Simulation summary

When tetragonal MgHf2Au3 (P4/mmm, No. 123) (under 2.5 GPa) is calculated with hybrid DFT (HSE06), the calculated band gap is 0.00 eV.
We ran evGW@r2SCAN on monoclinic MgBeCd4Se2Te4 (C2, No. 5) and found that its calculated band gap is 2.29 eV.
When hexagonal yttrium oxide (P63/mmc, No. 194) is calculated with DD-PBE0, the calculated band gap is 5.82 eV. As measured, Y2O3 (Ia-3) has an optical gap of 5.61 eV (polycrystal, Tauc analysis of the UV absorption edge).
We ran hybrid DFT (HSE06) on LaZnSi (P-6m2) and found that its calculated band gap is 0.00 eV.